Simulation summary

- AgBaSb (P63/mmc): r2SCAN+rVV10 ε(0) 20
- KPb2SbTe4 (C2/m): r2SCANh volume 36 A^3/atom
- InPdTb (P-62m): r²SCAN (remark: 4f moments left out) total magnetic moment per atom 0.0 μB/atom
- KNi3S2Tl (R-3m): r²SCAN (remark: the magnetic order is undecided) total magnetic moment per atom 0.0 μB/atom
- Al5Pt3Si (Imm2): PBEsol ΔEf -0.8 eV per atom
- ZrAl4C4 (P-3m1): PBEsol, fully quasi-harmonic direction-averaged CLTE (PBEsol, full QHA, T = 300 K) 6.3 10⁻⁶/K
- Y3GaBr3 (Pm-3m): r²SCAN electrical resistivity at 300 K 34 uOhm cm
- tetragonal MnCuAs (P4/nmm): r²SCAN rms group velocity of electrons at the Fermi energy 4.58 10⁵ m/s
- Br6CuRb2Rh (R-3): r2SCAN+rVV10 (remark: without LO-TO splitting) highest Γ-point phonon frequency 220 cm⁻¹
- Ti2NbO2N3 (Cmcm): PBEsol ΔEf -2.0 eV per atom
- H2ILi3O2 (Pmmn): r2SCAN+D4 total magnetic moment per atom 0.0 μB/atom
- Hg3Se2Br2 (P-4m2): r2SCAN+rVV10, averaged at 300 K avg. mh* 0.77 m0
- ThTi2O6 (C2/c): r2SCAN, of the electrons alone, at long wavelengths refractive index 2.290, n_max − n_min 0.219
- Ge2PbSnTe4 (R3m), temperature: 300: PET-OMAD, anharmonic (SCPH), static frequency at 300 K (on a structure that the potential relaxed and DFT didn't) static-limit frequency of the softest q = 0 optical phonon at room temperature from SCPH with a machine-learned force field 35 cm⁻¹
- Cl6PdZr (C2/c): r2SCAN+rVV10 ΔEf -1.6 eV per atom
- GeSe2Sr (P21/c): HSE06 computed energy gap 2.0 eV
- Cu3Ge4I7Te2 (P3m1): HSE06+D3 computed Eg^dir 0.92 eV, theoretical density 5.87 g cm⁻³, energy above the convex hull of competing phases 40 meV/atom
- PbTeO3 (P21/m): PBE computed Eg^dir 2.52 eV
- Hf2AsTe4Br (Pm): rev-vdW-DF2 theoretical density 7.73 g cm⁻³, D(EF) 0.272 per eV per atom
- Cu2Li3P2 (R-3m): r²SCAN volume 14 A^3/atom
- LiN3Ti2 (Immm): r²SCAN energy above the convex hull of competing phases -18 meV/atom
- AuLu2N2 (I4/mmm): PBEsol with the coupling to phonons electronic heat capacity coefficient γel 2.90 mJ/(mol K²)
- Ga2S4Sr (Cccm): HSE06 computed Eg^dir 3.94 eV
- BBeNb2P (P-6m2): phonons alone in r2SCAN, at 300 K r2SCAN electron mean free path at room temperature 10.4 nm
- Pt4SiZn2 (P4/mmm): r²SCAN volume 15 A^3/atom
- Ni2Sc2Sn (P4/mbm): r²SCAN spin polarization of the current (negative for minority spin) 0.0 %, minimum plasma frequency over all directions 3.11 eV, plasma frequency maximized over polarization directions 6.03 eV, resistivity × mean free path (ρλ) 12.6 10⁻¹⁶ Ω m², ρλ along the best axis 7.5 10⁻¹⁶ Ω m², ρλ along the worst axis 19.1 10⁻¹⁶ Ω m²
- IrNbSb (F-43m): r²SCAN volume 20 A^3/atom
- Al2NiPt2Sr (Cmmm): PBEsol resistivity of a square wire of width 8 nm at room temperature 8.2 uOhm cm
- Li2TlGaS4 (I-4): the Wannier-Mott model (on r2SCAN's masses and permittivity) exciton binding energy in the hydrogenic Wannier model 0.116 eV, Wannier exciton Bohr radius aX 11.9 Å
- C3N3RhSr3 (P63/m): HSE06 computed Eg^dir 1.81 eV
- tetragonal O3SrZr (I4/mcm): r²SCAN volume 14 A^3/atom [measured: O3SrZr (Pnma): volume 13.79 Å³/atom (diffraction)]
- Tl9Tm (Cmmm): r²SCAN (remark: 4f moments left out) total magnetic moment per atom 0.0 μB/atom